DFT results

H3PO2 in Cmc21 / r2SCAN+rVV10 / crystallographic density D_x 1.37 g/cm3 / energy relative to competing phases 97 meV/atom / cohesive energy 3.71 eV per atom; vs expt.: H3PO2 (phase not stated): density = 1.493 g/cm³ (292 K)
monoclinic Ce2AuN2Br in #11 / DFT (r2SCAN) / formation energy from the elements -1.55 eV per atom
Rb2PtI4Cl2 in I4/mmm / hybrid DFT (HSE06) / theoretical lowest direct bandgap 1.37 eV
Lu2NiMnO6 in P21/c / r2SCAN+U / formation energy from the elements -2.84 eV per atom
orthorhombic Pb2FeNbO6 in #38 / r2SCAN+U / theoretical lowest direct bandgap 2.51 eV; vs expt.: PbFe0.5Nb0.5O3 (perovskite, Cm): band gap = 2.67 eV (ceramic)
rhombohedral CsK4CuSb2 in #166 / r2SCAN+rVV10 / theoretical band gap E_g 1.40 eV
cubic LiMgP in #215 / DFT (r2SCAN) / ε_elec from r2SCAN 6.07
monoclinic KNiO2 in #12 / r2SCANh / electronic band gap (r2SCANh hybrid meta-GGA) 1.83 eV / E_g,dir − E_g (r2SCANh) 0.17 eV
Na2CaPbO4 in C2/m / DFT (r2SCAN) / crystallographic density D_x 5.54 g/cm3 / energy relative to competing phases 19 meV/atom / cohesive energy 4.21 eV per atom
tetragonal Pb2InBr4Cl in #140 / r2SCAN+rVV10 / total magnetic moment per atom 0.00 μB per atom
zinc-blende manganese sulfide / r2SCANh / theoretical lowest direct bandgap 3.25 eV / crystallographic density D_x 3.32 g/cm3; vs expt.: density = 3.271 g/cm³ (sphalerite, 298 K)
tetragonal MnTh3Sb2N3 in #129 / DFT (r2SCAN) / total magnetic moment per atom 0.00 μB per atom
tetragonal potassium hexafluoroantimonate in #132 / hybrid DFT (HSE06) / theoretical lowest direct bandgap 7.72 eV
orthorhombic BaLaCuGaO5 in #42 / DFT (r2SCAN) / formation energy from the elements -2.36 eV per atom
rhombohedral GdCoO2 in #166 / DFT-PBE / largest atom-resolved magnetic moment 6.78 μB / saturation magnetisation μ_0M_s 0.00 T / energy by which FM order is favored over the best competing order -12 meV per magnetic atom
orthorhombic TlInF4 in #51 / hybrid DFT (HSE06) / formation energy from the elements -2.37 eV per atom
MnCr2V3O6(OH)6 in P1 / r2SCAN+U+rVV10 / V/N 8.2 Å³/atom
EuMo2Si2C in P4/mmm / DFT (r2SCAN) / V/N 16.0 Å³/atom
MnSnF6 in Fm-3m / r2SCAN+U / crystallographic density D_x 3.54 g/cm3 / energy relative to competing phases 11 meV/atom; vs expt.: MnSnF6 (LiSbF6 type, R-3): density = 3.99 g/cm³ (from X-ray cell)
trigonal Mg2ZnS2Br2 in #156 / r2SCAN+rVV10 / theoretical difference between the minimum direct gap and the fundamental band gap of the freestanding monolayer 0.12 eV / single-layer E_vac − E_VBM (E_vac − E_F for a metal) 5.93 eV / ΔE_vac across an isolated layer 2.77 eV / theoretical band gap increase from bulk to freestanding monolayer -0.47 eV / total magnetic moment per area of an isolated single layer 0 μB per nm²
tetragonal Be3MnTe4 in #121 / r2SCAN+rVV10 / formation energy from the elements -0.44 eV per atom
hexagonal CaZn5 in #191 / DFT (r2SCAN) / crystallographic density D_x 5.98 g/cm3 / energy relative to competing phases -20 meV/atom / N(E_F) 0.30 per eV per atom
hexagonal lead fluoride in #190 / r2SCAN+rVV10 / formation energy from the elements -2.59 eV per atom; vs expt.: PbF2 (phase not stated): formation enthalpy = -664 kJ/mol, or -2.294 eV/atom (298 K)
orthorhombic K2CoS2 in #72 / DFT (r2SCAN) / crystallographic density D_x 2.61 g/cm3 / energy relative to competing phases -37 meV/atom / cohesive energy 3.53 eV per atom
tetragonal Ba3Zr3O6N2 in #123 / DFT (r2SCAN) / crystallographic density D_x 5.95 g/cm3 / energy relative to competing phases 62 meV/atom / cohesive energy 6.50 eV per atom
CsSbS2 in C2/c / DFT (r2SCAN) / crystallographic density D_x 3.56 g/cm3 / energy relative to competing phases 10 meV/atom / cohesive energy 3.16 eV per atom
trigonal Li2MnTeO6 in #163 / DFT-PBE / theoretical band gap E_g 1.73 eV
TlCu2Br3 in Cmc21 / r2SCAN+rVV10 / shear modulus G 7 GPa / elastic modulus 18 GPa
hexagonal LaCl2F in #194 / optB86b-vdW / V/N 23.8 Å³/atom
Ge2H7Cl3 in P1 / r2SCAN+D4 / formation energy from the elements -0.29 eV per atom
trigonal germanium dioxide in #164 / hybrid DFT (HSE06) / theoretical lowest direct bandgap 5.33 eV; vs expt.: GeO2 (rutile, P42/mnm): band gap = 4.6 eV (single crystal, spectroscopic ellipsometry)
cubic RbAuF3 in #221 / DFT (r2SCAN) / shear modulus G 13 GPa / elastic modulus 38 GPa